[PBEsol] inverse perovskite Ba3OPb: mean atomic volume = 32 Å^3/atom; vs lab value: volume = 32.54 Å³/atom (diffraction)
[PBE] GeO6Si2 [C222], 2 GPa: mean atomic volume = 15 Å^3/atom
[MACE-MPA-0 (machine-learned potential)] AgCu4NiSn2 [Amm2], -0.5% biaxial strain in the (100) plane: mean atomic volume = 15 Å^3/atom
[LDA] PbCdH4 [P4/mmm], at 2 GPa: mean atomic volume = 11 Å^3/atom
[GFN1-xTB (tight binding)] GaInN2 [P3m1], -1.5% biaxial strain parallel to (11-20): mean atomic volume = 15 Å^3/atom
[PBE+D3(BJ)] NbS2Te2W [P3m1], -1.5% uniaxial strain parallel to [11-20]: mean atomic volume = 21 Å^3/atom
[PBEsol] WMoO5 [C2/m], C2/m order with 86% unlike pairs: mean atomic volume = 13 Å^3/atom
[PBEsol] TlGaSeTe [P4mm]: mean atomic volume = 25 Å^3/atom
[PET-MAD-S 1.6 (machine-learned potential)] H2KNaTe2 [Pm], +2.4% uniaxial strain parallel to [010]: mean atomic volume = 28 Å^3/atom
[PBE+D3(BJ)] InSn [P63/mmc], +0.5% biaxial strain parallel to (11-20): mean atomic volume = 29 Å^3/atom
[PBEsol] Fe3Pt2 [I4/mmm]: mean atomic volume = 13 Å^3/atom
[LDA] SiSn [P63mc], -0.5% biaxial strain parallel to (0001): mean atomic volume = 26 Å^3/atom
[CHGNet 0.3.0 (machine-learned potential)] BaMn2O6Sr [P63/mmc], +3% biaxial strain parallel to (0001) (remark: not the ground state): mean atomic volume = 13 Å^3/atom
[Vashishta (force field)] 6H-silicon carbide, initial structure: P63mc, variant 2: mean atomic volume = 10 Å^3/atom; vs lab value: volume = 10.36 Å³/atom (6-layer polytype, diffraction)
[PBEsol] CGe4Si3 [P3m1]: mean atomic volume = 19 Å^3/atom
[PET-OMAD-S (machine-learned potential)] GeSiTaV [Pmmm]: mean atomic volume = 15 Å^3/atom
[PBE] GeN4Si2 [Cc], -0.8% uniaxial strain parallel to [010]: mean atomic volume = 10 Å^3/atom
[PBEsol] Li2NbO6Ta [R3]: mean atomic volume = 10 Å^3/atom
[PBE+D3(BJ)] MoSSe [P3m1], +1% biaxial strain parallel to (0001): mean atomic volume = 19 Å^3/atom
[PBEsol] GeO4Si [P21], 8 GPa: mean atomic volume = 12 Å^3/atom
[LDA] CuScO2 [P4/mmm]: mean atomic volume = 10 Å^3/atom; vs lab value: CuScO2 (P63/mmc): volume = 12.78 Å³/atom (200 K, diffraction)
[SevenNet-0 (machine-learned potential)] pyrochlore Bi2Sn2O7 [Fd-3m], at 4.5 GPa: mean atomic volume = 14 Å^3/atom
[MACE-MPA-0 (machine-learned potential)] B6Ba2MgO12 [R-3], 4.5 GPa: mean atomic volume = 11 Å^3/atom; vs lab value: B6Ba2MgO12 (R-3) at ambient pressure: volume = 11.57 Å³/atom (293 K, diffraction)
[PBE+D3(BJ)] S3SeW2 [Cm], +1% biaxial strain parallel to (100): mean atomic volume = 18 Å^3/atom